{"formula": "monoclinic GeSi3C (010) surface", "sg": "Cm", "case": "7.1 Å thick film", "xc": "PBE", "remark": "doubtful: it includes the strain energy of another functional's geometry", "surface energy γ [J/m2]": 1.3}
{"formula": "6H-PbI2", "sg": "P3m1", "case": "sheet, 2 layers", "xc": "HSE06@PBE", "calculated electronic band gap [eV]": 3.1, "expt.": "PbI2 (R-3m): band gap 2.8 eV (film, 2 layers, scanning tunnelling spectroscopy)"}
{"formula": "monoclinic ordered Sc0.5Al0.25In0.25N (010) surface", "sg": "Cm", "case": "4.7 Å thick film", "xc": "PBEsol", "E_vac − E_VBM [eV]": 4.2}
{"formula": "monoclinic trinickel tetraselenide", "case": "Cl_Se (4-fold site), substituted fraction x = 1/16", "xc": "r²SCAN", "cell length a [angstrom]": 12.16, "lattice parameter b [angstrom]": 3.609, "lattice parameter c [angstrom]": 6.140, "average distance from the dopant site to its 4 nearest neighbors [angstrom]": 2.511, "volume change per atom [%]": 0.410}